With SevenNet-l3i5 (machine-learned potential), we obtain for Al3Ni2 [R-3m] (+3% biaxial strain in the (11-20) plane, other dimensions held) a strain energy per atom of 19.84 meV atom⁻¹ and a mean in-plane normal stress in the tension-positive convention of 6.870 GPa.
Calculations on Cs2NiF5 [C2/m] with DFT (r2SCAN) yield a calculated gap between occupied and unoccupied bands at the sampled k-points (may overestimate the band gap, reported as 0 below 0.1 eV) of 1.09 eV.
Calculations on AuBr [P42/ncm] (+2.4% biaxial strain in the (001) plane) with PBE+D3 yield a mean atomic volume of 27 Å3/atom. Experiment gives unstrained AuBr (P42/ncm) a volume of 28.02 Å³/atom (diffraction).
Calculations on NbMoCN [C2] with WC yield an average DOS within approximately ±0.2 eV of the Fermi level of 0.172 states/eV per atom.
With DFT (PBE), we obtain for Pb3STe2 [I4/mmm] (-1.2% uniaxial strain along [001]) a calculated band gap of 0.3 eV.
Calculations on HgF [I4/mmm] with r2SCAN+D3(BJ) yield a lattice parameter a of 3.609 angstrom, a lattice parameter c of 11.07 angstrom, a density ρ of 10.11 g/cm³ and a ⟨dNN⟩ of 2.178 angstrom. Measurements on it find a = 3.67, c = 10.9 Å (D3_1 type) and a density of 8.73 g/cm³ (288 K).
With HSE06@PBE, we obtain for Ge3Si3N8 [Pm] (+1.5% biaxial strain in the (001) plane) a calculated band gap of 4.6 eV.
With GFN1-xTB (tight binding), we obtain for CoNi3Si4 [Pm] (at 4 GPa) a mean atomic volume of 13 Å3/atom.
Calculations on CuGe2Zn3O6 [P4mm] with DFT (PBEsol) (remark: doubtful) yield an average DOS within approximately ±0.4 eV of the Fermi level of 0.157 states/eV per atom.
Calculations on MgHgSe2 [P3m1] with r2SCAN+D4 yield a frequency of the lowest Γ-point optical mode (negative values denote imaginary frequencies) of 32.45 1/cm.
Calculations on Fe6CoNi [Amm2] with DFT (PBEsol) yield a net magnetic moment μ of 2.1 μB per atom.
With GW (G0W0 from PBE), we obtain for Ga4As3P [Cm] (-3% biaxial strain in the (001) plane) a calculated minimum direct band gap of 1.416 eV. As measured, Ga4As3P (alloy, F-43m) has a band gap of 1.72 eV (film, photoluminescence).
With HSE06@PBE, we obtain for LaBiS3 [P3m1] (on the lattice of LaYS3) a calculated band gap of 2.2 eV.
Calculations on SnSi2CGe2 [P3m1] with PET-MAD-S 1.6 (machine-learned potential) yield an enthalpy of formation of 0.2 eV/atom.
Calculations on MgCrO3 [Pm-3m] (on the lattice of MgVO3) with DFT (r2SCAN) yield an average DOS within approximately ±0.2 eV of the Fermi level of 0.757 states/eV per atom, a spin polarisation in the vicinity of the Fermi level of 100 % and a largest single-site spin moment (m_max) of 1.967 μB.
With PET-MAD-S 1.6 (machine-learned potential), we obtain for GeTeO4 [Cmmm] (at 10 GPa) a mean atomic volume of 11 Å3/atom.